Simulation summary

Within HSE06@PBE, SnZrS3Se in #156 is found to have a computed band gap of 1.3 eV.

Within r2SCAN, an ultrathin sheet of ordered In0.75Ga0.25Se0.75S0.25 is found to have a computed band gap of 1.9 eV.

Within PBE, ordered Ga0.5Al1.5S3 in #146 (-0.8% biaxial strain in the (0001) plane) is found to have a static permittivity of 18.

Within GFN1-xTB (tight binding), ordered W0.25Mo0.75S2 in #44 (+1.2% biaxial strain in the (010) plane) (remark: doubtful: it relaxed to a cell whose proportions differ from the given one's by over 8%) is found to have a hole mass (harmonic mean over directions) of 0.891 m_e, an energy relative to the unstrained cell of 3.088 meV/atom and a mean in-plane stress, positive in tension of 2.302 GPa.

ordered Mo0.5W0.5O3 in #99 (+2.25% biaxial strain in the (001) plane, other dimensions held) was studied in r2SCAN, where its mean distance to the nearest neighbour equals 1.832 Å, its shortest distance from O to its first shell of neighbours equals 1.709 Å and its longest distance from O to its first shell of neighbours equals 1.934 Å.

In the lab, FePt3 (Pm-3m) shows a volume of 14.42 Å³/atom (diffraction). isoferroplatinum (FePt3) was studied in PBE (remark: not the ground state), where its volume equals 15 Å³/atom.

Within LAK, 2H-SiC in #186 (-1.5% biaxial strain in the (0001) plane) is found to have an energy relative to the unstrained cell of 9.623 meV/atom and a mean in-plane stress, positive in tension of -10.04 GPa.

Pb3C2Ge in #4 was studied in revPBE+D3(BJ) (remark: doubtful: it includes the strain energy of another functional's geometry), where its energy of formation equals 1.2 eV/atom.

ordered Mn3In0.5Ga0.5C in #123 was studied in MACE-MPA-0 (machine-learned potential), where its elastic constant C44 equals 85.36 GPa.

Within WC, Ti3NbN4 in P4/mmm (remark: doubtful: it includes the strain energy of another functional's geometry) is found to have an energy of formation of -1.7 eV/atom.

Within PBEsol, CdLaLiP2 in #47 (at 2.5 GPa) (remark: doubtful) is found to have a density of states within about 0.2 eV of the Fermi level of 0.212 states/eV per atom.

Within PBEsol, FeMn in #129 (+0.75% biaxial strain in the (001) plane) is found to have a strain normal to the (001) plane of -0.994 %.

Within PBEsol, ordered Sr0.5Ba0.5RuO3 in #123 (-1% biaxial strain in the (001) plane) is found to have a volume of 12 Å³/atom.

ZnHgCdTe3 in #44 (-3% biaxial strain in the (001) plane) was studied in PBEsol (remark: doubtful: the gap is so narrow that the bands may be inverted), where its mean electron mass equals 0.03 m_e.

Within PBE+D3(BJ), Mo2S3Se in Pmm2 is found to have a lattice constant a of 3.179 Å, a lattice constant b of 12.26 Å, a lattice constant c of 5.503 Å, a density of 5.684 g/cm³ and a mean distance to the nearest neighbour of 2.419 Å.

Within PET-OMat-S (machine-learned potential), ordered Si1.5Sn0.5C in #156 (-1.2% biaxial strain in the (0001) plane) is found to have an energy relative to the unstrained cell of 2.785 meV/atom and a mean in-plane stress, positive in tension of -2.346 GPa.

InMnCsF6 in #74 was studied in PBE+U, where its net moment equals 0.0 μB/atom.

Within vdW-DF2, a sheet of Pt2Se3Te (remark: doubtful) is found to have an electron affinity of 5.2 eV.

Within LDA, WNbCN in #8 is found to have a density of states within about 0.4 eV of the Fermi level of 0.141 states/eV per atom.

ordered In0.5Ga0.5P in #39 was studied in PBE, where its energy relative to the Pmn21 order equals -3.444 meV/atom.

Ge4Si in R-3m was studied in GFN1-xTB (tight binding), where its bulk modulus equals 72 GPa.

Within r2SCAN+rVV10, Ni2CoSi6 in #71 (-2% uniaxial strain along [010]) is found to have a density of states within about 0.2 eV of the Fermi level of 0.128 states/eV per atom.

WMoPt3Al7 in P312 (-4.5% biaxial strain in the (11-20) plane, other dimensions held) was studied in PBE, where its density of states within about 0.4 eV of the Fermi level equals 0.400 states/eV per atom, its energy relative to the unstrained cell equals 84.62 meV/atom and its mean in-plane stress, positive in tension equals -21.95 GPa.

WSO6 in #123 was studied in PBE, where its density of states within about 0.2 eV of the Fermi level equals 0.517 states/eV per atom.